Simulation summary

We ran rev-vdW-DF2 on Zr2Ag (space group I4/mmm) (pressurized to 1.5 GPa) and found that its lowest q = 0 optical phonon frequency ν_opt (minus sign if imaginary) is 119.3 cm-1. When Ge4SSe2Te (space group Pm) ([010] axis strained uniaxially by -0.5%) is calculated with LDA (remark: doubtful), the average electron effective mass is 0.24 m₀. When GaAl2P3 (space group P3m1) is calculated with r²SCAN, the V/N is 20.6 Å³/atom. We ran SevenNet-0 (machine-learned potential) on Pb2TiSnO6 (space group Pmm2) and found that its V/N is 13.8 Å³/atom. When Sr2HfSnO6 (space group I4/m) is calculated with PBEsol, the heat of formation is -2.91 eV per atom. We ran GFN1-xTB (tight binding) on rock-salt AgCl (space group Fm-3m) (+3% equibiaxial strain in (110), other strain components zero) and found that its strain energy Es is 14.78 meV/atom and its mean in-plane stress (negative in compression) is 3.359 GPa. When SrMg2Bi2 (space group P-3m1) is calculated with r²SCAN, the ρ_calc is 5.752 g/cc, the average nearest-neighbour interatomic distance is 3.038 angstrom, the unit cell dimension a is 4.809 angstrom, the lattice parameter c is 7.989 angstrom and the Sr-site bond length averaged over the 6 nearest neighbours is 3.443 angstrom. We ran PBEsol on Zn6S5Se (space group P-4m2) (+4.5% uniaxial strain along [110]) and found that its strain energy Es is 7.386 meV/atom and its uniaxial normal stress (compression negative) is 2.810 GPa. We ran GFN1-xTB (tight binding) on TaSi4C5 (space group R3m) and found that its lowest q = 0 optical phonon frequency ν_opt (minus sign if imaginary) is 71.36 cm-1. We ran SevenNet-0+D3(BJ) (machine-learned potential) on CaTiO3 (space group P4mm) and found that its V/N is 11.8 Å³/atom. In experiments on CaTiO3 (Pnma), the volume is 11.18 Å³/atom (298 K, diffraction). When ordered WGe0.5Si1.5 (space group C2/m) ([100] axis strained uniaxially by +1.5%) is calculated with RPBE, the electronic DOS in a window of about ±0.4 eV centered on the Fermi energy is 0.172 states/eV per atom. When GaAl4As5 (space group I-4) (on the lattice of GaAl4P5) is calculated with PBE, the calculated minimum direct band gap is 1.823 eV.